crystal; symmetry; system; method; remark; theoretical band gap [eV]; lab value
GeBi3SbTe7; P3m1; at a pressure of 4 GPa; HSE; doubtful: the step to a band edge, which was taken from another method's bands, may not hold here; 0.39; -
Sc3InN4; R-3m; on the lattice of Sc3GaN4; GGA-PBE; -; 0.37; -
2H-tungsten ditelluride; P63/mmc; -; GGA-PBE; -; 0.78; WTe2 (Pmn21): band gap = 0.07 eV (nanostructure, 1 layer, micro-focus laser ARPES at 30-40 K)
W2HfVS8; Pmm2; -; GGA-PBE; -; 0.00; -
CSi3O8; P3m1; -; DFT-LDA; -; 5.11; -
HfGe2Si3N8; Pm; -0.8% biaxial strain in the (100) plane; GGA-PBEsol; -; 2.59; -
Mg14CuFeO16; P4/mmm; -; r²SCAN; -; 0.00; -
Fe2Ni; Cmcm; -; GGA-PBE; -; 0.00; -
FeCo2Ni4Cu; Pmm2; -; vdW-DF2; -; 0.00; -
ordered Sn0.5Ge0.5O2; Cc; in the SnSiO4 lattice; PW91; -; 2.76; -
AlBP2; Pmma; -; SCAN; -; 0.00; -
Tl2CO; P3m1; -; LAK; -; 0.00; -
LaAlSe3; I-4m2; -; GW (G₀W₀@PBE); -; 1.20; -
ordered Ba0.5Ca0.5WO4; I-4; at a pressure of 15 GPa; GGA-PBE; -; 4.06; -
GaBNP; P3m1; at a pressure of 1.5 GPa; rev-vdW-DF2; -; 0.00; -
SnGe2O6; C222; at a pressure of 2.5 GPa; DFT-LDA; -; 2.70; -
Zr5AgSn3; P63/mcm; -; GGA-PBEsol; -; 0.00; -
ordered Rb0.5Li0.5Ta0.5Nb0.5O3; R3; in the KLiTaNbO6 lattice; PW91; -; 2.50; -
InScO3; C2/m; -; mBJ; -; 4.82; -
Ni3In3Sn2; Pmm2; -; r²SCAN; -; 0.00; -
ordered W0.5Mo0.5SSe; P-6m2; at a pressure of 6 GPa; GW (G₀W₀@LDA); doubtful; 0.80; W0.5Mo0.5SSe (alloy, P63/mmc): optical gap = 1.74 eV (nanostructure, UV-Vis absorbance)
wittichenite (Cu3BiS3); -; -; HSE; -; 1.55; optical gap = 1.4 eV (direct forbidden Tauc fit, optical absorption)
FeRhNi2; Pmm2; -; optB86b-vdW; -; 0.00; -
Li2VNbO6; R3; in the Li2TaNbO6 lattice; DFT-LDA; -; 2.44; -
SnSi5C6; P3m1; -1.2% biaxial strain in the (10-10) plane; GGA-PBEsol; -; 0.53; -
ordered Ba0.5Ca0.5TiO3; P4/mmm; +1.5% isotropic strain within the (001) plane; GLLB-SC; -; 3.82; -
alpha-lithium nitride; -; uniaxial strain ε = +1% along [0001]; GGA-PBEsol; -; 1.03; unstrained Li3N (hexagonal alpha-Li3N, P6/mmm): band gap = 2.18 eV (single crystal, optical measurement)
ordered In0.5Ga0.5S; R3m; -; PBEsol+D3(BJ); -; 0.99; -
MgCdZnO3; Cm; -; r²SCAN; -; 1.24; -
ZnGeBr6; -; 2D sheet, in the CdGeBr6 lattice; WC; -; 1.51; -
ordered In0.5Ga0.5N; P-4m2; uniaxial strain ε = +3% along [001]; DFT-LDA; -; 0.41; In0.5Ga0.5N (alloy, wurtzite, P63mc): band gap = 1.75 eV (film, 295 K, optical absorption)
ordered K0.5Na0.5I; R-3m; +1.5% isotropic strain within the (0001) plane; GW (G₀W₀@PBE); -; 5.83; -